Calculated properties

Cs2NiO2 (I4/mmm) by PBE => largest spin moment on one atom 1.119 μB
Li<sub>3</sub>SbNi<sub>2</sub>O<sub>6</sub> (C2/c, No. 15), under biaxial strain of +1.5% in the (100) plane by PBE => largest spin moment on one atom 1.535 μB, energy relative to the unstrained cell 3.437 meV/atom, mean in-plane stress, positive in tension 3.979 GPa; vs experimental value: unstrained Li3SbNi2O6 (C2/m): ordered moment 1.62 μB (for Ni, low-temperature neutron powder diffraction)
EuCu<sub>2</sub>GeS<sub>4</sub> (P3<sub>1</sub>21, No. 152) by PBE+U => largest spin moment on one atom 6.740 μB
cobalt nickel titanium oxide CoNiTi<sub>2</sub>O<sub>6</sub> (R3, No. 146), under +2.25% shear between [1-100] and [11-20] by PBE => largest spin moment on one atom 2.538 μB, energy relative to the unstrained cell 1.105 meV/atom, shear stress 1.562 GPa
MnMoN2 (P-6m2) by HSEsol => largest spin moment on one atom 3.644 μB
barium zirconium vanadium oxide Ba<sub>2</sub>ZrVO<sub>6</sub> (I4/mmm, No. 139) by PBE+U => largest spin moment on one atom 0.990 μB
Mn<sub>2</sub>GeMoO<sub>7</sub> (Cm, No. 8) by PBEsol+U => largest spin moment on one atom 4.548 μB
rubidium yttrium chromium oxide RbYCr<sub>2</sub>O<sub>6</sub> (P4/mmm, No. 123), AFM, alternating (100) planes by HSE06 => largest spin moment on one atom 1.790 μB
MnSe (Cmc21), +2% uniaxial strain along [010] by PBE+U => largest spin moment on one atom 4.452 μB
Zn3CoBr8, sheet by HSE06 => largest spin moment on one atom 2.648 μB
CsRbMnHgF<sub>6</sub> (I-4m2, No. 119) by r²SCAN => largest spin moment on one atom 2.648 μB
Y2MnCoO6 (P-6m2), +2% biaxial strain in the (11-20) plane by HSE06 (remark: not the ground state) => largest spin moment on one atom 3.270 μB
manganite (HMnO<sub>2</sub>) by r²SCAN (remark: not the ground state) => largest spin moment on one atom 3.795 μB
Cs3MnFe2F9 (P63/mmc) by r²SCAN => largest spin moment on one atom 4.600 μB
gadolinium yttrium rhodium boride Gd<sub>2</sub>Y<sub>6</sub>Rh<sub>5</sub>B<sub>12</sub> (C2/m, No. 12) by PBE+U => largest spin moment on one atom 6.910 μB
lithium manganese indium oxide Li<sub>4</sub>Mn<sub>3</sub>In<sub>3</sub>O<sub>12</sub> (F222, No. 22) by PBE+U => largest spin moment on one atom 3.720 μB
copper iron hafnium oxide CuFeHf<sub>2</sub>O<sub>6</sub> (R3, No. 146) by HSE06 => largest spin moment on one atom 4.082 μB
CaV2Al2O7 (C2/c) by r²SCAN => largest spin moment on one atom 1.800 μB
manganese sulphate (Cmcm, No. 63) by PBE+U => largest spin moment on one atom 4.670 μB; vs experimental value: ordered moment 4.8 μB (for Mn, at 4.2 K, by neutron diffraction, on a polycrystal)
Bi2FeAlO6 (R3), +2% biaxial strain in the (0001) plane by PBEsol0 (remark: not the ground state) => largest spin moment on one atom 4.193 μB
sodium aluminum chromium oxide NaAlCrO<sub>4</sub> (P2<sub>1</sub>3, No. 198) by PBE+U => largest spin moment on one atom 1.950 μB
lanthanum iron aluminum oxide La<sub>2</sub>FeAlO<sub>6</sub> (R-3, No. 148), under biaxial strain of +1.6% in the (0001) plane by HSEsol (remark: doubtful: the cells may be in different spin or electronic states, so their differences needn't come from the stated change) => largest spin moment on one atom 2.749 μB
Ca<sub>2</sub>Cr<sub>2</sub>GeO<sub>7</sub> (P-42<sub>1</sub>m, No. 113) by r²SCAN => largest spin moment on one atom 2.740 μB
ilmenite-type manganese metastannate, under biaxial strain of -1.5% in the (0001) plane by PBE => largest spin moment on one atom 4.425 μB, energy relative to the unstrained cell 5.398 meV/atom, mean in-plane stress, positive in tension -4.362 GPa